Simulation summary

stannite Cu2HgSiTe4 [I-42m] by HSE06 → computed largest gap near E_F 0.865 eV, computed energy of the lowest unoccupied state relative to the highest occupied state 0.865 eV
LaZnPS [R-3m], neutral Zn vacancy, 32-atom cell by LC-ωPBE (remark: doubtful) → computed largest gap near E_F 3.678 eV, total magnetic moment per cell 2 Bohr magnetons, maximum local spin moment 0.359 Bohr magnetons
Cu2SiS3 [Cmc21], Ni substituting for Cu, 1 in 12 by HSE06 → computed largest gap near E_F 2.343 eV, computed energy of the lowest unoccupied state relative to the highest occupied state 2.343 eV, total magnetic moment per cell 1 Bohr magnetons, maximum local spin moment 0.948 Bohr magnetons [measured: undoped Cu2SiS3 (Cc): band gap = 2.56 eV (powder)]
triclinic Na4NiTeO6 [P-1], neutral Ni vacancy, 48 atoms per supercell by HSE06 (remark: doubtful) → computed largest gap near E_F 1.567 eV
ZrGe2O6 [C2/c], Y substituting for Zr, 1 in 4 by r²SCAN+D3(BJ) → computed largest gap near E_F 4.624 eV, computed energy of the lowest unoccupied state relative to the highest occupied state 0.000 eV
ZnBi2MnO6 [R3], neutral Bi vacancy (site 2 of 2), 30-atom cell by GW (G0W0@r²SCAN) → computed largest gap near E_F 0.796 eV, computed energy of the lowest unoccupied state relative to the highest occupied state 0.796 eV
monoclinic Sr2CaPbTe4 [P2/m], neutral Pb vacancy, 32 atoms per supercell by HSE06 → computed largest gap near E_F 2.560 eV, computed energy of the lowest unoccupied state relative to the highest occupied state 0.000 eV, total magnetic moment per cell 2 Bohr magnetons, maximum local spin moment 0.186 Bohr magnetons
orthorhombic ordered In0.25Ga0.75Se [Pmm2], neutral In vacancy, 32 atoms per supercell by r²SCAN+D3(BJ) → computed largest gap near E_F 0.803 eV, computed energy of the lowest unoccupied state relative to the highest occupied state 0.000 eV
MgHgTe2 [I-42d], Ag substituting for Mg, 10% Ag by MGGAC → computed largest gap near E_F 1.890 eV, computed energy of the lowest unoccupied state relative to the highest occupied state 0.000 eV
RuFeP4 [P2/m], neutral Ru-on-Fe antisite, 24-atom cell by M06-HF → computed largest gap near E_F 4.767 eV, computed energy of the lowest unoccupied state relative to the highest occupied state 4.767 eV
orthorhombic ordered Mg0.5Cd0.5Te [Pmn2_1], neutral Cd vacancy, 32 atoms per supercell by r2SCAN (remark: doubtful: the cells may be in different spin or electronic states, so their differences needn't come from the stated change) → computed largest gap near E_F 2.021 eV
Ta3O7F [Cmmm], S substituting for O (site 3 of 3), 14.3% S by TPSSh → computed largest gap near E_F 2.380 eV, computed energy of the lowest unoccupied state relative to the highest occupied state 2.380 eV
Cd5STe4 [Cm], Sb substituting for Te (site 2 of 2), 1 in 12 by MS1 → computed largest gap near E_F 0.612 eV, computed energy of the lowest unoccupied state relative to the highest occupied state 0.000 eV
monoclinic Cd5ZnS5Se [Cm] by AM05 → computed largest gap near E_F 1.052 eV, computed energy of the lowest unoccupied state relative to the highest occupied state 1.052 eV
orthorhombic CuC2N3 [Cmcm], Ir substitutional on Cu, x_Ir = 16.7% by HISS (remark: doubtful) → computed largest gap near E_F 1.844 eV
BaSn3O4 [P-62c], Sr substituting for Ba, 16.7% Sr by LDA → computed largest gap near E_F 1.833 eV, computed energy of the lowest unoccupied state relative to the highest occupied state 1.833 eV
monoclinic BaCuCoF6 [C2], neutral interstitial Cu, 27 atoms per supercell by r²SCAN+rVV10 → computed largest gap near E_F 1.104 eV, computed energy of the lowest unoccupied state relative to the highest occupied state 0.031 eV
In2Ga2P3As [Pm], neutral In-on-Ga antisite (site 2 of 4), 32-atom cell by r²SCAN+rVV10 → computed largest gap near E_F 0.924 eV, computed energy of the lowest unoccupied state relative to the highest occupied state 0.924 eV
tetragonal Y2VPO8 [I-4m2] by r2SCAN → computed largest gap near E_F 3.434 eV, computed energy of the lowest unoccupied state relative to the highest occupied state 3.434 eV
monoclinic Ti2PtPdGe2 [Pm], neutral Ge vacancy (site 6 of 8), 48 atoms per supercell by r2SCAN → computed largest gap near E_F 0.246 eV, computed energy of the lowest unoccupied state relative to the highest occupied state 0.018 eV
orthorhombic Cu2CdSnS2Se2 [Fmm2], Te substitutional on Se, substitution level 1/8 by LDA → computed largest gap near E_F 0.254 eV, computed energy of the lowest unoccupied state relative to the highest occupied state 0.046 eV
CsI2Br [Pnma], neutral Br vacancy, 32-atom cell by RS-DDH → computed largest gap near E_F 2.421 eV, computed energy of the lowest unoccupied state relative to the highest occupied state 2.421 eV, total magnetic moment per cell 1 Bohr magnetons, maximum local spin moment 0.400 Bohr magnetons
monoclinic Tl3BS3 [P2_1/m], Br substitutional on S (site 2 of 2), substitution level 1/12 by LDA → computed largest gap near E_F 0.869 eV, computed energy of the lowest unoccupied state relative to the highest occupied state 0.000 eV
ferroelectric LiTaO3 [R3c] by HSE06 → computed largest gap near E_F 5.370 eV, computed energy of the lowest unoccupied state relative to the highest occupied state 5.370 eV [measured: band gap = 4.7 eV]